Computed values

According to r²SCAN, zincblende SiGe (#216) has a theoretical lowest direct bandgap of 2.150 eV.
At the PET-OMAD-S (machine-learned potential) level, ZnAuAlTe4 (I-4) shows a c44 of 4.17 GPa and a Poisson's ratio νH in the Hill approximation of 0.432.
According to SCAN, Pb2CdSnS4 (Pmm2) has a cell volume per atom of 24 Å³ per atom.
According to HSE, tetragonal PbZnTe2 (#123) has a theoretical VBM–CBM gap of 0.0 eV.
According to BEEF-vdW, SrTiP2O8 (P-3m1) has a formation energy per atom of -2.7 eV atom⁻¹.
According to r²SCAN, YAuSnS3 (Cmcm) (+0.75% biaxial strain in the (001) plane) has an electron band mass of 0.45 m_0.
At the r²SCAN level, Sb4Ta2O11 (P-1) (-1.5% biaxial strain in the (001) plane) (remark: doubtful: a label or description may not fit the structure that was computed) shows a longest Sb bond length in the first coordination shell of 2.594 Å.
According to HSE06+D3, InGaAlTe3 (Cm) has a cell volume per atom of 33 Å³ per atom.
According to LDA+U, LiCrTe2 (P-3m1) (spins up-up-down) has a largest local magnetic moment (spin contribution) of 3.491 μ_B and an energy relative to the ferromagnetically initialized state of -6.484 meV per Cr atom. In the lab, LiCrTe2 (P-3m1) shows an ordered moment of 3.09 μB (for Cr, 1.8 K, neutron powder diffraction).
According to HSE, trigonal Pb5CdSeTe5 (#156) ((0001) in-plane biaxial strain of -0.8%) has a theoretical VBM–CBM gap of 1.0 eV.
According to BEEF-vdW, orthorhombic Sr2HgAsSb (#36) has a cell volume per atom of 33 Å³ per atom.
According to MS-B86bl, cubic Cr6PdGa (#200) has a mean density of states in a window of roughly ±0.2 eV centred on EF of 0.888 states/eV per atom.
According to HSE, trigonal Cd3ZnSSe3 (#156) has an a-axis length of 4.210 Å, a unit-cell edge length c of 13.91 Å, a density of 5.225 g/cc, an avg. NN distance rNN of 2.561 Å, a d_min(Cd–first shell) of 2.547 Å and a longest Cd bond length in the first coordination shell of 2.648 Å.
According to r2SCAN+rVV10, orthorhombic MnGeO2 (#36) has an a-axis length of 3.037 Å, a unit-cell parameter b of 14.83 Å, a unit-cell edge length c of 4.709 Å, a density of 4.999 g/cc and an avg. NN distance rNN of 1.929 Å.
At the r²SCAN level, monoclinic Sn3Sc2Se3Te3 (#12) shows an average nearest-neighbor distance at the 6-coordinate Sc site of 2.920 Å.
At the AM05 level, tetragonal TiNb2Cu (#99) shows a mean density of states in a window of roughly ±0.2 eV centred on EF of 0.963 states/eV per atom and a Fermi velocity averaged over the Fermi surface of 3.333 10⁵ m/s.
At the GGA-PBEsol level, cubic perovskite strontium titanate ((111) in-plane biaxial strain of -1.2%) (remark: doubtful) shows a lowest ω_opt(Γ) (< 0 if imaginary) of -52.21 cm-1.
According to GGA-PBEsol, monoclinic Ca2LuRuO6 (#12) has a formation energy per atom of -2.5 eV atom⁻¹.
According to PBEsol+DMFT, rhombohedral ZrTaV2O6 (#146) has a max. long-lived d moment (PM state) of 2.614 μ_B and a largest instantaneous d-shell moment m_inst of 2.786 μ_B.
According to GGA-PBEsol, tetragonal V2CoNiSi2 (#115) (+1% (001) biaxial strain, out-of-plane dimension fixed) (remark: doubtful) has a spin polarization around the Fermi energy of 33.25 %.
According to HSE, tetragonal Cu2AlGaSe4 (#82) has a theoretical VBM–CBM gap of 1.8 eV. As measured, CuAl0.5Ga0.5Se2 (alloy) has a band gap of 2.21 eV (single crystal, 10 K, from A exciton series, wavelength-modulated reflectivity).
According to r²SCAN, rhombohedral CoAgAu5 (#160) (spin-polarized, FM) has a theoretical VBM–CBM gap of 0.0 eV.
At the MACE-MPA-0 (machine-learned potential) level, cubic TiW2 (#227) shows a cell volume per atom of 17 Å³ per atom.
At the GGA-PBEsol level, rhombohedral CaCdPH (#166) (in the unit cell of CaZnPH) (remark: doubtful: the gap is so narrow that the bands may be inverted) shows an electron band mass of 0.51 m_0.
At the r²SCAN level, orthorhombic Mo2CAs (#25) shows a cell volume per atom of 13 Å³ per atom.
According to BEEF-vdW, alpha-oxygen (#12) (initial space group C2/m) has a cell volume per atom of 18 Å³ per atom.
According to GGA-PBEsol, tetragonal Cr2Co3 (#139) (at p = 10 GPa) (remark: doubtful) has a magnetic moment of 0.1 μ_B/atom.
At the GGA-PBEsol level, anatase TiO2 (I41/amd) (-2% biaxial strain in the (001) plane) shows a cell volume per atom of 11 Å³ per atom. In the lab, unstrained TiO2 (I41/amd) shows a volume of 11.35 Å³/atom (298 K, diffraction).
At the HSE level, 15R-zinc sulfide (#160) (under uniaxial strain of +1.5% in the [0001] direction, other dimensions fixed) shows an avg. NN distance rNN of 2.357 Å, a d_min(Zn–first shell) of 2.356 Å and a longest Zn bond length in the first coordination shell of 2.373 Å.
At the HISS level, tetragonal Au5NiAs (#123) (remark: doubtful: it relaxed to a cell whose proportions differ from the given one's by over 8%) shows a mean density of states in a window of roughly ±0.2 eV centred on EF of 0.347 states/eV per atom, a shear modulus (VRH average) of 18.78 GPa, a Hill Young's modulus EH of 53.54 GPa, a c11 of 147.6 GPa, a c12 of 93.48 GPa and a c13 of 115.6 GPa.
At the vdW-DF-cx level, MgZn2Se3 (P-3m1) shows a cell volume per atom of 20 Å³ per atom.
At the r2SCAN+SOC level, PdCuSn4 (P4/mmm) shows a formation energy per atom of -0.1 eV atom⁻¹.